First-principles data

1. inverse perovskite Sr₃SnO, non-spin-polarized: r2SCAN bulk modulus K 49 GPa
2. LiLaAs2 [P21/m]: r2SCAN magnetic moment 0.00 μ_B/atom
3. rubidium copper phosphide (RbCu₂P) [Fd-3m, no. 227]: HSEsol formation energy -0.15 eV per atom
4. lithium strontium manganese nitride (Li₂SrMn₂N₂) [I4₁/amd, no. 141]: r2SCAN largest site-resolved magnetic moment 3.08 μB, magnetic polarization J 0.00 T, abs(P(EF)) 0.0 %, energy gain of the FM state over the most stable alternative spin configuration -165 meV per magnetic atom
5. sodium lithium niobium oxide (NaLi₆NbO₆) [R-3m, no. 166]: HSE06 calculated Eg 5.28 eV
6. bismuth cadmium oxide (BiCdO₃) [R3, no. 146], non-spin-polarized: r2SCAN+D4 ρ 8.60 g/cm3
7. calcium tantalum oxide (CaTa₂O₆) [Pmc2₁, no. 26], compare: structure: RPBE V0 (RPBE) 13.62 A^3/atom, ΔEf (RPBE) -2.829 eV per atom [expt.: CaTa2O6 (Pnma): volume = 12.41 Å³/atom (diffraction)]
8. BaB₂S₄ [Cc, no. 9]: PBE formation energy -1.00 eV per atom